First-principles data

Formula  Space group  System  Method  Remark  Highest zone-center phonon frequency [cm-1]  measured
AuPd  I41/amd  on the lattice of AuCu  DFT-r2SCAN  without LO-TO splitting  224  -
CaLiScIn  F-43m  -  DFT-PBEsol  without LO-TO splitting  283  -
Ca2Rh3As  R-3m  +0.5% biaxial strain in the (0001) plane  DFT-r2SCAN  without LO-TO splitting  263  -
Mg2AsP7  P1  -2% biaxial strain in the (001) plane  PET-MAD-S 1.6 (machine-learned potential)  without LO-TO splitting  462  -
Pb₅C₂Ge₃  R3m, #160  at p = 4 GPa  DFT-r2SCAN  without LO-TO splitting  491  -
Ga4AlN4As  I-4m2  at 20 GPa  DFT-r2SCAN  without LO-TO splitting  757  -
BaIrRhO6  P312  -  DFT-r2SCAN  without LO-TO splitting  695  -
2H-MoTe₂  -  -  r²SCAN+rVV10  without LO-TO splitting  292  highest zone-centre phonon = 290 cm⁻¹ (micro-Raman)